First-principles data

When Al<sub>Sn</sub> in GeO<sub>8</sub>SiSn<sub>2</sub> (Cmmm) (1 out of 4) is calculated with DFT (PBEsol), the calculated largest E<sub>g</sub> near the Fermi energy is 1.993 eV and the calculated E<sub>gap</sub> (HOMO-LUMO) is 0.000 eV.
When Cu substituting for Zn in CdZn2O3 (Imm2) (1 in 10) is calculated with r2SCANh+D4, the calculated largest E<sub>g</sub> near the Fermi energy is 1.113 eV, the calculated E<sub>gap</sub> (HOMO-LUMO) is 1.113 eV, the total magnetization of the cell is 1 μ_B and the maximum site-projected spin moment is 0.723 μ_B.
When scandium orthotantalate (I4<sub>1</sub>md) is calculated with DFT (PBE), the calculated largest E<sub>g</sub> near the Fermi energy is 3.172 eV and the calculated E<sub>gap</sub> (HOMO-LUMO) is 3.172 eV.
When a neutral F interstitial in HgTe (P3221) (under +2.25% of biaxial strain in the (0001) plane, 24-atom cell) is calculated with PBE+D3, the calculated largest E<sub>g</sub> near the Fermi energy is 0.476 eV and the calculated E<sub>gap</sub> (HOMO-LUMO) is 0.000 eV. Measurements on undoped HgTe (F-43m) find a band gap of 0 eV (a semimetal, at an unstated temperature).
We ran r2SCAN+rVV10 on I<sub>Bi</sub><sup>0</sup> in demicheleite-(I) (bismuth thioiodide) (24 atoms per supercell) and found that its calculated largest E<sub>g</sub> near the Fermi energy is 1.284 eV and its calculated E<sub>gap</sub> (HOMO-LUMO) is 1.284 eV. Experiment gives undoped BiSI (Pnma) an optical gap of 1.64 eV (optical absorption).
We ran r2SCAN+D3(BJ)-ATM on Ga<sub>Zn</sub> in kesterite copper zinc silicon selenide (1 out of 4) and found that its calculated largest E<sub>g</sub> near the Fermi energy is 0.838 eV and its calculated E<sub>gap</sub> (HOMO-LUMO) is 0.000 eV. In the lab, undoped Cu2ZnSiSe4 (wurtz-stannite, Pmn21) shows a band gap of 2.2 eV (300 K, indirect).
When N substituting for O in HCdOCl (P63mc) (1 in 8) is calculated with DFT-LDA, the calculated largest E<sub>g</sub> near the Fermi energy is 1.642 eV and the calculated E<sub>gap</sub> (HOMO-LUMO) is 0.000 eV.
We ran LDA (VWN) on CuNbO<sub>3</sub> (R-3c) and found that its calculated largest E<sub>g</sub> near the Fermi energy is 0.367 eV and its calculated E<sub>gap</sub> (HOMO-LUMO) is 0.367 eV. In the lab, CuNbO3 (C2/m) shows a band gap of 1.89 eV (powder, diffuse reflectance).
We ran r2SCAN meta-GGA on I<sub>Cl</sub><sup>0</sup> in ordered LiCl<sub>0.5</sub>I<sub>0.5</sub> (R-3m) (28 atoms per supercell) and found that its calculated largest E<sub>g</sub> near the Fermi energy is 4.221 eV and its calculated E<sub>gap</sub> (HOMO-LUMO) is 4.221 eV.
We ran DFT (PBEsol) on As<sub>2</sub>K<sub>4</sub>Zn (R-3m) and found that its calculated largest E<sub>g</sub> near the Fermi energy is 0.765 eV and its calculated E<sub>gap</sub> (HOMO-LUMO) is 0.765 eV.
We ran r2SCAN meta-GGA on ordered MoS<sub>1.5</sub>Se<sub>0.5</sub> (P3m1) and found that its calculated largest E<sub>g</sub> near the Fermi energy is 0.805 eV and its calculated E<sub>gap</sub> (HOMO-LUMO) is 0.805 eV. In experiments on MoS1.5Se0.5 (alloy, P63/mmc), the optical gap is 1.79 eV (1 layer, photoluminescence).
We ran DFT (PBE) on Si<sub>Ge</sub> (site 2 of 2) in Ge<sub>2</sub>MgO<sub>6</sub>Zn (R3) (1 out of 8) and found that its calculated largest E<sub>g</sub> near the Fermi energy is 3.173 eV and its calculated E<sub>gap</sub> (HOMO-LUMO) is 3.173 eV.